Calculated properties

KTiPBr(11-20) surface in R3m, No. 160, 7.5 Å thick layer | LDA (remark: doubtful: it includes the strain energy of another functional's geometry) | surface energy σ 0.23 J/m2
Sn₂Si₄C₅Ge in Pm, No. 6, neutral vacant silicon site (site 2 of 4), 24-atom supercell, referenced to the pure elements | PBE | E_f 2.20 eV
ordered MgSn₀.₂₅Si₀.₇₅N₂ in P3m1, No. 156 | PBE | Debye temperature Θ_D from the average sound velocity 648.8 K
ordered Al₀.₅Ga₀.₅Sb in P-4m2, No. 115 | PET-OMat-S (machine-learned potential) | Debye temperature Θ_D from the average sound velocity 266.8 K
tungsten titanium oxide WTiO₄ in Pmma, No. 51, (100) surface plane, 7.9 Å thick layer | r²SCAN | DOS near E_F (about ±0.2 eV) 0.163 states/eV per atom
ordered Mg₀.₈Zn₀.₂O(100) surface in C2/m, No. 12, 12.9 Å thick layer | PBEsol | electron affinity (EA) 4.12 eV
Ba2ZrSnO6 in P4/mmm | HSE06@PBE | computed largest spacing between adjacent energy levels near the Fermi level 5.244 eV | computed gap between the highest occupied and lowest unoccupied levels 5.244 eV [observed: BaZr0.5Sn0.5O3 (alloy, Pm-3m): band gap = 4.2 eV (UV-vis diffuse reflectance at room temperature)]
TiRuO3 in R3c | MACE-MPA-0 (machine-learned potential) | maximum zone-centre phonon frequency ω_max of the modelled cell 536.9 cm^-1
ordered CdS₀.₇₅Se₀.₂₅ in P3m1, No. 156, neutral antisite selenium on the sulfur sublattice (site 1 of 3), 32-atom simulation cell | PBE0@PBE | computed largest spacing between adjacent energy levels near the Fermi level 2.398 eV | computed gap between the highest occupied and lowest unoccupied levels 2.398 eV
Sb₂STe₂ in R3m, No. 160, atomically thin sheet, layer count 1 | LDA (remark: doubtful: it includes the strain energy of another functional's geometry) | E_form -0.09 eV per atom
Ga₆PAs₅ in P3m1, No. 156, neutral vacant arsenic site (site 3 of 5), 36-atom simulation cell | r²SCAN+D3(BJ) (remark: doubtful) | M_tot per cell 0.500 μ_B | maximum local spin moment 0.052 μ_B
Y₃ScCu₄ intermetallic in Im-3m, No. 229 | PBE | E_form -0.24 eV per atom
Ta₂V₂CN₃ in Fmm2, No. 42 | PBE | cell volume per atom 10.0 Å3/atom
ordered GaAs₀.₂Sb₀.₈ in R3m, No. 160 | PBE+D3 (remark: doubtful) | DOS near E_F (about ±0.4 eV) 0.051 states/eV per atom
tungsten rhenium oxide WReO₆ in Cmmm, No. 65, neutral vacant oxygen site (site 2 of 6), 24-atom simulation cell | revTPSS | DOS near E_F (about ±0.4 eV) 0.323 states/eV per atom
β-Si3N4 in P63/m, O substituting for N (site 1 of 2), 1 in 16 | PBE | substitution energy 1.15 eV